Calculated properties

compound; space group; case; method; remark; highest Γ-point phonon frequency [cm⁻¹]; experiment
La₂GeSiO₇; Cm; -; DFT-PBEsol; without LO-TO splitting; 952; -
Ir₇Ni; C2/m; -; PET-OMat-S (machine-learned potential); without LO-TO splitting; 207; -
Hf₂SiN₄; Fd-3m; -; MACE-MPA-0 (machine-learned potential); without LO-TO splitting; 790; -
BaAlGe; P-6m2; +2.25% biaxial strain in the (0001) plane; DFT-PBE; without LO-TO splitting; 296; -
BaSr₂Sb₂; Cmc2₁; -; PET-OMat-S (machine-learned potential); without LO-TO splitting; 152; -
2H-WSe₂; -; -; rVV10; without LO-TO splitting; 290; highest zone-centre phonon 310 cm⁻¹ (resonant Raman scattering)
In2Ga2P3As; Cm; -; DFT-PBEsol; without LO-TO splitting; 351; -
Ni3Cu3Si2; R-3m; -; PET-OMat-S (machine-learned potential); without LO-TO splitting; 291; -
rock-salt ScN; -; (001)-plane biaxial strain: +2.4%, cell clamped out of plane; DFT-PBEsol; without LO-TO splitting; 311; ScN (Fm-3m): highest zone-centre phonon 340.7 cm⁻¹ (film, spectroscopic ellipsometry)
GeSSe; -; 2D slab, -1.5% equibiaxial in-plane strain; DFT-PBEsol; "doubtful: the k-mesh, or the interpolation on it, may be too coarse; without LO-TO splitting"; 365; -
HfTiCN; P4/mmm; with the lattice vectors of HfZrCN; PET-OMAD-S (machine-learned potential); without LO-TO splitting; 586; -
LiHV₂O₆; R3; -; DFT-PBE; without LO-TO splitting; 1209; -
CaH₂O₂; -; 2D slab, +3% equibiaxial in-plane strain; PET-OMat-S (machine-learned potential); without LO-TO splitting; 3794; -
ZrS2; P42/nmc; -; DFT-PBE; without LO-TO splitting; 361; ZrS2 (1T trigonal, P-3m1): highest zone-centre phonon 334 cm⁻¹ (300 K, micro-Raman spectroscopy)
GaInAsSb; P3m1; -; PET-MAD-S 1.6 (machine-learned potential); without LO-TO splitting; 238; -
WMoS2Se2; P-6m2; +3% biaxial strain in the (0001) plane; PET-OMAD-S+D3(BJ) (machine-learned potential); without LO-TO splitting; 431; -
Nb₂O₅; Pmmn; -; MACE-MPA-0 (machine-learned potential); without LO-TO splitting; 931; Nb2O5 (H, P2/m): highest zone-centre phonon 995 cm⁻¹ (298 K)
In₃Al₂NSb₄; R3m; -; PET-MAD-S 1.6 (machine-learned potential); without LO-TO splitting; 535; -
PbCdSe2; P3m1; -; DFT-PBE; without LO-TO splitting; 168; -
GaAl2N3; P3m1; on the lattice of InAl2N3; DFT-PBEsol; without LO-TO splitting; 668; -
WMoSe₄; Pmmn; uniaxial strain ∥ [010]: -1%; GFN1-xTB (tight binding); without LO-TO splitting; 306; -
YScGaN₃; Imm2; -; SevenNet-0 (machine-learned potential); without LO-TO splitting; 567; -
Cd₃Hg₃Se₂Te₄; P3m1; -; PET-MAD-S 1.6 (machine-learned potential); without LO-TO splitting; 176; -
BiScSe₂Te; R3m; -; PET-MAD-S 1.6+D3(BJ) (machine-learned potential); without LO-TO splitting; 250; -
PbSi₃C₂Ge₂; P3m1; -; MACE-MPA-0 (machine-learned potential); without LO-TO splitting; 738; -
Mg2Zn3O5; R3m; -; SevenNet-0 (machine-learned potential); without LO-TO splitting; 613; -
zinc-blende MgS; -; -; DFT-PBEsol; without LO-TO splitting; 333; MgS (Fm-3m): highest zone-centre phonon 240 cm⁻¹ (infrared spectroscopy)
ZrN; P6₃/mmc; under biaxial strain of -1.5% in the (0001) plane; CHGNet 0.3.0 (machine-learned potential); without LO-TO splitting; 486; -
MgZnO₂; P4/mmm; under biaxial strain of -0.75% in the (001) plane; DFT-PBEsol; without LO-TO splitting; 488; -
In₂AlPAs₂; I-4m2; -; DFT (LDA); without LO-TO splitting; 362; -
KLiH₂S₂; P-4m2; P = 16 GPa; PET-OMAD-S (machine-learned potential); without LO-TO splitting; 2360; -
NaSnSb; P4/nmm; -; DFT-PBEsol; without LO-TO splitting; 164; -